Computed values

orthorhombic YCrO3 by r2SCAN+U -> largest local moment 2.38 Bohr magnetons, saturation magnetisation μ_0M_s 0.00 T, min(E_non-FM) − E_FM -25 meV per magnetic atom [experimental value: ordered moment = 2.45 μB (for Cr, at 12 K, by neutron diffraction, on a powder)]
BaHfN2 in P4/nmm by HSE06 -> calculated min. direct gap 2.32 eV, calculated band gap including spin-orbit coupling 2.21 eV [experimental value: smallest direct gap = 2.18 eV (298 K, diffuse reflectance), band gap = 2.17 eV (polycrystal, optical absorption edge)]
PbZrO3 in Pbam, Na on Pb's site by r2SCAN, against HSE06's band edges -> defect acceptor level above the valence band edge 0.34 eV, ionization energy of the deepest defect level, measured from the nearer band edge 0.34 eV
Sc2PtSi in Amm2 by RPA on RPBE's orbitals, for r2SCAN+rVV10's lowest face -> surface energy in the random phase approximation 1.41 J m⁻²